formula; symmetry; system; theory; remark; result; measured
Si4CGe3; Amm2, No. 38; +0.5% [010] uniaxial strain; PBEsol; -; "a-axis length 3.679 Å; length of lattice vector b 7.555 Å; c 10.54 Å; volumetric mass density 3.878 g/cm³; nearest-neighbor distance averaged over all atoms 2.204 Å; shortest C–X distance (X in the first shell) 2.100 Å"; -
4H-SiC; -; under 7.5 GPa; PBEsol; -; V/N 10.0 Å3/atom; SiC (R3m) at ambient pressure: volume 10.36 Å³/atom (diffraction)
Ti3Co5B2 (titanium cobalt boride); P4/mbm, No. 127; -; PBE; -; maximum site-projected spin moment 0.000 μB; -
Ni-Ga-Al compound Ni6GaAl; P4/mmm, No. 123; under 4.5 GPa; PBEsol; doubtful: the average over energy may be far from the value at the Fermi level itself, and can even change the other way; density of states within about 0.2 eV of the Fermi energy 0.899 states/eV per atom; -